Simulation summary

Formula  Symmetry  Case  Method  Remark  Theoretical band gap E_g [eV]  experimental value
ZrHfCa2O6  Fm-3m  at 3 GPa  HSE06@PBE  -  5.42  -
Ni2CoHf2Si4  Imm2  -  revPBE  -  0.00  -
Ti2NiCoPd2Si2  Pm  -  revPBE  -  0.00  -
Nb2BiSbS4  P-3m1  +1% biaxial strain in the (0001) plane, other dimensions held  PBE  -  0.00  -
TaBiCa2O6  P21/c  -  PBE0  -  1.71  -
fergusonite YNbO4  C2/c  -  HSE06@PBE  -  5.64  band gap 4.4 eV (transmittance)
GaB2N2P  P3m1  -  TASK  -  0.97  -
TaTi6Sc  P-6m2  -  PBEsol  -  0.00  -
BiSbSe3  R3m  +1% biaxial strain in the (0001) plane, other dimensions held  LDA (VWN)  -  0.00  -
Ba2SrPbHf4O12  I4/mmm  -2.4% uniaxial strain along [100], other dimensions held  HSE06@PBE  -  5.42  -
TiZrBa2O6  Amm2  -  PBE  -  2.84  TiZrBa2O6 (alloy, Pm-3m): band gap 3.3 eV (diffuse reflectance)
ZrAl2SrO6  I-42m  -  PBE  -  2.85  -
Ba3ZrTi2O9  P4mm  -  PBEsol  -  1.78  -
AlN  F-43m  -  RPBE  -  3.26  band gap 5.4 eV (zincblende, indirect)
AlGa2InO6  R3  +2% uniaxial strain along [0001]  HSE06@PBE  -  3.93  -
SnSiO4  P-3m1  -  HSE06@PBE  -  3.69  -
GaB3N3As  Pmm2  -  HSE06@PBE  -  1.42  -
MoTi2S2Se4  P3m1  -  LAK  -  0.00  -
PbNbO3  Pm-3m  -  TPSS  -  0.00  -
SnHfZn2O6  R3  at 4 GPa  r2SCAN+rVV10  -  3.44  -
BaCaCr2O6  P4/mmm  -3% biaxial strain in the (001) plane  PBE  not the ground state  0.00  -
Al3Ga3NP5  Pmm2  on the lattice of Ga3Al3NAs5  LDA  -  0.92  -
zinc-blende CdS  -  +1.5% uniaxial strain along [001]  B3LYP  -  2.35  unstrained CdS (sphalerite, F-43m): band gap 2.42 eV (298 K)
HfS2  -  2D form  PBE  -  1.31  -
Li7NaO4  Cm  +1% biaxial strain in the (010) plane, other dimensions held  HSE06@PBE  -  5.87  -
Sb2STe2  R3m  -  HSE06@PBE  -  0.64  -
AlGaBN3  P3m1  -  PBE0  -  5.31  -
Na3H6TaO7  R3  +2.4% biaxial strain in the (0001) plane  HSE06  -  5.84  -
Co6TiAgC2  P4/mmm  on the lattice of MgTiCo6C2  PBE  -  0.00  -
HfSi2N4  I-42d  on the lattice of GeSi2N4  LAK  -  3.49  -
SrCaSn2O6  Fm-3m  -  r2SCAN  -  2.37  -
AlIn4BAs6  P3m1  -  r2SCAN0  -  0.54  -